Ta2W3Mn (R-3m), on the lattice of Ta2V3Mn
functional: DFT (r2SCAN)
DOS within ~0.2 eV of E<sub>F</sub>: 1.111 states/eV per atom

TiRh<sub>3</sub> (Pm-3m)
functional: HSE03
DOS within ~0.2 eV of E<sub>F</sub>: 0.652 states/eV per atom
⟨v<sub>F</sub>⟩: 5.260 10⁵ m/s

SrMg3Cd2 (P6/mmm)
functional: TPSS
DOS within ~0.2 eV of E<sub>F</sub>: 0.534 states/eV per atom

hcp cobalt (P6<sub>3</sub>/mmc)
functional: rMS-RPBEl
DOS within ~0.2 eV of E<sub>F</sub>: 0.833 states/eV per atom
spin polarization near the Fermi level: -66.02 %
largest atomic spin magnetic moment: 1.718 μ_B
expt.: ordered moment = 1.71 μB (powder, for Co)

CrRh<sub>4</sub> (I4/m), +1% uniaxial strain along [100]
functional: WC
DOS within ~0.2 eV of E<sub>F</sub>: 1.127 states/eV per atom
spin polarization near the Fermi level: 16.64 %
largest atomic spin magnetic moment: 1.864 μ_B

Sc<sub>2</sub>NbSi<sub>2</sub> (P4/mbm)
functional: r2SCAN+SOC
DOS within ~0.2 eV of E<sub>F</sub>: 0.717 states/eV per atom

ordered TiSb<sub>0.5</sub>P<sub>0.5</sub> (P6<sub>3</sub>/mmc), on the lattice of Zr2SbP
functional: SCAN+rVV10
DOS within ~0.2 eV of E<sub>F</sub>: 0.478 states/eV per atom

VCr<sub>3</sub>B<sub>2</sub> (Fmm2), +1.6% uniaxial strain along [001]
functional: DFT (r2SCAN)
DOS within ~0.2 eV of E<sub>F</sub>: 0.743 states/eV per atom
E(ε) − E(0): 3.151 meV per atom
tension-positive uniaxial stress: 6.749 GPa

cobalt monosilicide (Pnma), -1.2% biaxial strain in the (001) plane
functional: DFT (LDA)
DOS within ~0.2 eV of E<sub>F</sub>: 0.525 states/eV per atom

HfZr<sub>2</sub>NbN<sub>4</sub> (P3m1)
functional: DFT-PBEsol
DOS within ~0.2 eV of E<sub>F</sub>: 0.363 states/eV per atom
G<sub>H</sub>: 161.2 GPa
Young's modulus (Voigt–Reuss–Hill average): 406.8 GPa
stiffness matrix element C11: 522.3 GPa
stiffness matrix element C12: 157.3 GPa
stiffness matrix element C13: 162.2 GPa

Y2CuZnAs2O2 (P-4m2)
functional: BEEF-vdW
DOS within ~0.2 eV of E<sub>F</sub>: 0.200 states/eV per atom

IrAg7 (Fm-3m), +1.5% biaxial strain in the (001) plane
functional: r2SCAN+SOC
DOS within ~0.2 eV of E<sub>F</sub>: 0.402 states/eV per atom
E(ε) − E(0): 2.147 meV per atom
mean in-plane stress σ<sub>∥</sub> (positive = tensile): 1.278 GPa

W<sub>6</sub>PtGa (Pm-3)
functional: OFR2
remark: doubtful
DOS within ~0.2 eV of E<sub>F</sub>: 0.457 states/eV per atom

TiPd (P4/nmm)
functional: MS-B86bl
DOS within ~0.2 eV of E<sub>F</sub>: 1.079 states/eV per atom

PbGe (Pmm2), on the lattice of SnGe
functional: hybrid DFT (HSE06)
DOS within ~0.2 eV of E<sub>F</sub>: 0.141 states/eV per atom

Mn5S2Te3 (R3m), on the lattice of Zn5S2Te3
functional: DFT (r2SCAN)
DOS within ~0.2 eV of E<sub>F</sub>: 0.297 states/eV per atom
spin polarization near the Fermi level: -61.53 %
largest atomic spin magnetic moment: 4.482 μ_B

indium monotelluride-II
functional: rSCAN
DOS within ~0.2 eV of E<sub>F</sub>: 0.483 states/eV per atom
⟨v<sub>F</sub>⟩: 9.453 10⁵ m/s

MgPdAu<sub>6</sub> (I4/mmm)
functional: DFT (r2SCAN)
DOS within ~0.2 eV of E<sub>F</sub>: 0.290 states/eV per atom

TiTaVRh (F-43m)
functional: HSEsol
DOS within ~0.2 eV of E<sub>F</sub>: 0.929 states/eV per atom
⟨v<sub>F</sub>⟩: 3.037 10⁵ m/s

WRuIr<sub>2</sub> (I4/mmm)
functional: LDA (VWN)
DOS within ~0.2 eV of E<sub>F</sub>: 0.700 states/eV per atom
⟨v<sub>F</sub>⟩: 4.621 10⁵ m/s

W<sub>2</sub>VSi<sub>2</sub>Ge (Cmmm), on the lattice of Ti2VSi2Ge
functional: optPBE-vdW
DOS within ~0.2 eV of E<sub>F</sub>: 0.722 states/eV per atom

YCuMnGe2 (I-4m2), +1.5% uniaxial strain along [110], other dimensions held
functional: DFT-PBEsol
DOS within ~0.2 eV of E<sub>F</sub>: 0.521 states/eV per atom
spin polarization near the Fermi level: -27.15 %
largest atomic spin magnetic moment: 2.933 μ_B
E(ε) − E(0): 1.928 meV per atom
tension-positive uniaxial stress: 2.422 GPa

PdAl2 (Fm-3m), +2.4% biaxial strain in the (001) plane
functional: hybrid DFT (HSE06)
DOS within ~0.2 eV of E<sub>F</sub>: 0.335 states/eV per atom
⟨v<sub>F</sub>⟩: 12.16 10⁵ m/s
E(ε) − E(0): 8.958 meV per atom
mean in-plane stress σ<sub>∥</sub> (positive = tensile): 3.466 GPa

CoSn2 (I4/mcm)
functional: AM05
DOS within ~0.2 eV of E<sub>F</sub>: 0.509 states/eV per atom